MgPtPdGe (F-43m, #216) / HSE06 hybrid DFT / D(E) averaged from about 0.2 eV below to about 0.2 eV above EF: 0.355 states/eV per atom / average Fermi velocity: 8.702 10⁵ m/s
RbCu2VS4 (Ama2, #40), oxygen at the sulfur position (next to 2 Cu and 1 V), 1 of 16 replaced / HSE06 hybrid DFT / calculated maximum gap around the Fermi energy: 2.208 eV / calculated energy gap between occupied and unoccupied states: 2.208 eV; vs measured: undoped RbCu2VS4 (Ama2): band gap = 1.45 eV (optical measurement)
Co2HfSi2 (I4/mmm), Sr substituting for Hf, 1 in 5 / r2SCAN meta-GGA / D(E) averaged from about 0.4 eV below to about 0.4 eV above EF: 0.484 states/eV per atom
VPt6Pd (P4/mmm), neutral V vacancy, 32-atom cell / DFT (PBEsol) / mean outward NN displacement Δr around the defect: -0.011 Å / largest host-atom relaxation distance: 0.019 Å
Hf6TiC5N2 (Cm, #8), neutral hafnium vacancy (site 6 of 6), vs. pure elements, 42 atoms/cell / PET-MAD-S 1.6 (machine-learned potential) / E_form: 6.05 eV
TaMo3CN (Imm2, #44), (100) surface plane, thickness t = 8.5 Å / MACE-MPA-0 (machine-learned potential) / specific surface energy: 2.11 J m-2
HfGeO4 (P-421m, #113), (100) surface plane, thickness t = 4.6 Å / HISS / calculated band gap Eg: 5.46 eV
Au2Zn2In (P4/mbm), (100) surface, 3.9 Å film / PET-OMat-S (machine-learned potential) / specific surface energy: 0.69 J m-2
KCaBr3 (R-3), (11-20) surface, 7.6 Å film / DFT (PBEsol) / E_vac − E_CBM: 2.39 eV
LaCoZn (P-62m, #189) / DFT (PBEsol) / D(E) averaged from about 0.2 eV below to about 0.2 eV above EF: 0.686 states/eV per atom / G_Hill: 29.78 GPa / E_Hill: 79.84 GPa / second-order elastic constant C11: 106.5 GPa / second-order elastic constant C12: 59.49 GPa / second-order elastic constant C13: 75.36 GPa
Pt3Ni (I4/mmm), (100) surface, 5.7 Å film / HSE06 hybrid DFT (remark: doubtful: the cells may be in different spin or electronic states, so their differences needn't come from the stated change) / magnetization M: 0.51 Bohr magnetons per atom
Cs2LiTlCl6 (Fm-3m, #225), sodium at the lithium position, 1 of 4 replaced / HSE06 hybrid DFT / calculated maximum gap around the Fermi energy: 3.373 eV / calculated energy gap between occupied and unoccupied states: 2.917 eV
Fr3KCl4 (Cmmm) / PET-MAD-S 1.6+D3(BJ) (machine-learned potential) / enthalpy of formation: -2.18 eV per atom
BaSr2FeO5 (Immm, #71) / SevenNet-l3i5 (machine-learned potential) / minimum optical phonon frequency ω_min at the Γ point (imaginary modes negative): 63.73 cm^-1
Ba3Sr (C2/m), (100) surface, 9.2 Å film / DFT (PBEsol) / specific surface energy: 0.36 J m-2
Na4BrI3 (Pm-3m, #221), neutral bromine vacancy, supercell size: 32 atoms / r²SCAN+rVV10 / total spin moment per cell: 1 Bohr magnetons / largest local spin magnetic moment μ_spin: 0.007 Bohr magnetons
Ir6NiGa5 (Immm, #71), (001) surface plane, thickness t = 6.4 Å / HSE06 hybrid DFT / D(E) averaged from about 0.2 eV below to about 0.2 eV above EF: 0.435 states/eV per atom / spin polarisation near the Fermi level: 5.44 % / largest local spin magnetic moment μ_spin: 1.283 Bohr magnetons
NaMn3O6 (C2/m, #12), sulfur at the oxygen position (site 1 of 2), 1 of 18 replaced / MS0 / total spin moment per cell: 24 Bohr magnetons / largest local spin magnetic moment μ_spin: 2.586 Bohr magnetons
YZn2Ge2 (Cmcm), (001) surface, 7.9 Å film / mBEEF (remark: doubtful: it includes the strain energy of another functional's geometry) / specific surface energy: 0.99 J m-2
MgCd3Zn2Te2Se4 (Cm, #8) / HSE06 hybrid DFT / calculated band gap Eg: 1.73 eV
SrSn2Ge2, (11-20)-oriented film, around 10 Å in thickness, indices relative to the ordered structure's axes / DFT-LDA / D(E) averaged from about 0.2 eV below to about 0.2 eV above EF: 0.532 states/eV per atom
low-temperature orthorhombic NaCN (Pmmn, #59), (001) surface plane, thickness t = 19.4 Å / HSE06 hybrid DFT / calculated smallest direct gap: 6.076 eV
MgTiTa2O8 (C2, #5), neutral tantalum vacancy (6-fold site), supercell size: 24 atoms / DFT-LDA / total spin moment per cell: 5.001 Bohr magnetons / largest local spin magnetic moment μ_spin: 0.882 Bohr magnetons
Sn3GeSi2 (Cm, #8), lead at the tin position (site 2 of 6), 1 of 18 replaced / r2SCAN meta-GGA / unit-cell parameter a: 14.11 Å / lattice parameter b: 4.288 Å / lattice parameter c: 12.14 Å / avg. dopant–NN distance (4 neighbors): 2.688 Å / lattice volume change on a per-atom basis: 0.489 %